{"formula": "monoclinic SrPbHgO2Cl2", "sg": "Cm", "xc": "r²SCAN", "transverse speed of sound in a polycrystal [km/s]": 1.575, "elastic Debye temperature [K]": 187.6}
{"formula": "AgCNS", "sg": "C2/c", "xc": "r²SCAN", "calculated band gap [eV]": 2.73, "measured": "AgCNS (C2/c): band gap 3.4 eV (powder, nanostructure, diffuse reflectance)"}
{"formula": "rhombohedral VPt2Al4", "sg": "R-3m", "case": "uniaxially strained by +1% along [1-100]", "xc": "SevenNet-l3i5 (machine-learned potential)", "remark": "not the ground state", "volume [Å³ per atom]": 15.5}
{"formula": "triclinic C17H15NO4", "sg": "P1", "case": "-2% (001) biaxial strain", "xc": "PET-MAD-S 1.6+D3(BJ) (machine-learned potential)", "volume [Å³ per atom]": 9.3, "measured": "unstrained C17H15NO4 (P1): volume 10.02 Å³/atom (293 K, diffraction)"}
{"formula": "cubic Cs2NbI6", "sg": "Fm-3m", "xc": "r²SCAN", "remark": "doubtful: a missing or small moment may come from starting with too little spin, or none", "density of states within about 0.2 eV of the Fermi level [states/eV per atom]": 1.157}
{"formula": "Hf2Ag2ZnF14", "sg": "C2/m", "xc": "r²SCAN", "volume [Å³ per atom]": 14.1}
{"formula": "MgPb2ZnS4", "sg": "I-4", "case": "at 2 GPa", "xc": "GGA-PBEsol", "remark": "doubtful: the cells may differ in a second way, such as a distortion that only some of them made, so their differences needn't come from the stated change", "change in volume [%]": -16.71}
{"formula": "SrNb6O16", "sg": "Amm2", "xc": "HSE", "calculated smallest direct gap [eV]": 3.873, "hole mass (harmonic mean over directions) [m_e]": 2.387}
{"formula": "rhombohedral Sr2N (strontium subnitride)", "sg": "R-3m", "xc": "rVV10", "energy of formation [eV per atom]": -0.66}
{"formula": "tetragonal La2MnZnAs2O2", "sg": "P-4m2", "xc": "GGA-PBEsol", "energy of formation [eV per atom]": -1.90}
{"formula": "trigonal Sn2PtTe6", "sg": "P-3m1", "xc": "BEEF-vdW", "elastic constant C33 [GPa]": 23.33, "elastic constant C44 [GPa]": 5.47, "Poisson's ratio (Hill average)": 0.331}
{"formula": "rhombohedral InGa3Al3As7", "sg": "R3m", "case": "(0001) in-plane biaxial strain of -2.25%, no out-of-plane cell relaxation", "xc": "BLYP", "calculated band gap [eV]": 0.59}
{"formula": "monoclinic Zr4Mg", "sg": "C2/m", "xc": "r²SCAN", "density [g/cm³]": 5.619, "mean distance to the nearest neighbour [Å]": 3.103, "lattice constant a [Å]": 10.92, "lattice constant b [Å]": 3.242, "lattice constant c [Å]": 7.824, "β of the conventional cell [°]": 123.8}
{"formula": "TiNbMo2O6", "sg": "R3", "case": "on the lattice of TiVMo2O6", "xc": "r²SCAN", "remark": "doubtful", "spin polarisation near the Fermi level [%]": -77.76}
{"formula": "rhombohedral Sc2SbSe", "sg": "R-3m", "case": "(11-20) in-plane biaxial strain of -3.6%, no out-of-plane cell relaxation", "xc": "r²SCAN", "calculated band gap [eV]": 0.00}
{"formula": "monoclinic ordered AgAlSe0.5S1.5", "sg": "C2", "xc": "GGA-PBEsol", "calculated smallest direct gap [eV]": 1.628}
{"formula": "orthorhombic WZrSe4", "sg": "Cmm2", "xc": "GFN1-xTB (tight binding)", "remark": "doubtful: it relaxed to a cell whose proportions differ from the given one's by over 8%", "calculated band gap [eV]": 0.00}
{"formula": "triclinic C18H10Cl2O2S2", "sg": "P-1", "case": "uniaxially strained by -1.2% along [100]", "xc": "rVV10", "volume [Å³ per atom]": 10.9, "measured": "unstrained C18H10Cl2O2S2 (P-1): volume 11.20 Å³/atom (130 K, diffraction)"}
{"formula": "tetragonal Ti2Rh2CoCuAl2", "sg": "P-4m2", "xc": "GGA-PBEsol", "density of states within about 0.2 eV of the Fermi level [states/eV per atom]": 0.641, "spin polarisation near the Fermi level [%]": 25.43, "largest spin moment on one atom [μB]": 0.927, "magnetocrystalline anisotropy (positive for an easy axis) [meV/atom]": -0.004, "magnetocrystalline anisotropy per volume (positive for an easy axis) [MJ/m³]": -0.049, "orbital moment of the most magnetic element [μB]": 0.036}
{"formula": "trigonal CoCu2", "sg": "P-3m1", "case": "+1.5% (0001) biaxial strain", "xc": "GGA-PBEsol", "net moment [μB per atom]": 0.50}
{"formula": "cubic Ne (neon)", "sg": "Im-3m", "case": "+1% (001) biaxial strain", "xc": "GLLB-SC", "remark": "doubtful", "hole mass (harmonic mean over directions) [m_e]": 7.288}
{"formula": "RuCo2NiPtAl5", "sg": "Amm2", "xc": "r2SCAN+rVV10", "energy of formation [eV per atom]": -0.68}
{"formula": "C6H8Te4", "sg": "P1", "case": "at 4 GPa", "xc": "GW (G0W0@HSE06)", "calculated band gap [eV]": 1.44}
{"formula": "rhombohedral ZrWCSi", "sg": "R3m", "xc": "HSE", "remark": "doubtful: it includes the strain energy of another functional's geometry", "energy of formation [eV per atom]": -0.33}
{"formula": "rhombohedral ordered Ba0.5Sr0.5TiO3", "sg": "R3m", "xc": "r²SCAN", "energy of formation [eV per atom]": -3.47}
{"formula": "tetragonal TaCo2Al5", "sg": "I4/mmm", "xc": "BLYP", "remark": "doubtful: it includes the strain energy of another functional's geometry", "energy of formation [eV per atom]": -0.42}
{"formula": "monoclinic Pb2WTiO6", "sg": "C2/m", "xc": "TM", "volume [Å³ per atom]": 12.7}
{"formula": "tetragonal SnF2 (stannous fluoride)", "sg": "P4/nmm", "case": "constrained to the PbF2 lattice", "xc": "TASK", "calculated band gap [eV]": 4.67}
{"formula": "hexagonal YHCl2", "sg": "P6_3/mmc", "case": "+1% [1-100] uniaxial strain, lateral dimensions fixed", "xc": "GLLB-SC", "mean electron mass [electron masses]": 1.46}
{"formula": "cubic scandium nitride", "case": "+0.5% (001) biaxial strain", "xc": "GGA-PBEsol", "density of states within about 0.2 eV of the Fermi level [states/eV per atom]": 0.031, "energy relative to the unstrained cell [meV/atom]": 0.732, "mean in-plane stress, positive in tension [GPa]": 2.321}
{"formula": "D023 MnPd3", "case": "(100) in-plane biaxial strain of +2%, no out-of-plane cell relaxation", "xc": "GGA-PBEsol", "net moment [μB per atom]": 1.16}
{"formula": "orthorhombic IrRh2Fe3Cu2", "sg": "Fmmm", "xc": "MACE-MPA-0 (machine-learned potential)", "energy of formation [eV per atom]": 0.05}